DFT results

## Cs3Al3OSe4S [P2_1/c, No. 14]
r²SCAN results
computed band gap: 3.2 eV

## Co2GaRh3S8 [R-3m, No. 166]
HSE results
computed band gap: 1.4 eV

## Ba2YSb3Te8 [P2_1/m, No. 11]
r2SCAN+rVV10 results
computed band gap: 0.8 eV

## Sr3MgGe2O8 [C2/c]
r²SCAN results
computed band gap: 4.6 eV

## tungsten sulfide selenide (WSeS) [Cm, No. 8]
HSE results
computed band gap: 1.5 eV
experiment: WSeS (P3m1): optical gap = 1.84 eV (film, 1 layer, photoluminescence band centre)

## Li5Ni4GaTi2O12 [C2]
HSE results
computed band gap: 4.2 eV

## Rb10Pt9S14 [R3m, No. 160]
HSE results
computed band gap: 2.0 eV

## GaAlF6 [R32]
r²SCAN results
computed band gap: 7.1 eV

## tellurium pentoxide (Te2O5) [P2_12_12, No. 18]
HSE results
computed band gap: 3.2 eV

## K4BeSb2 [R-3m, No. 166]
HSE results
computed band gap: 1.7 eV

## PbLuBi3Si3O13 [P6_3, No. 173]
HSE results
computed band gap: 5.0 eV

## B3 lithium chloride
r²SCAN results
computed band gap: 6.7 eV
experiment: LiCl (NaCl structure, Fm-3m): band gap = 9.4 eV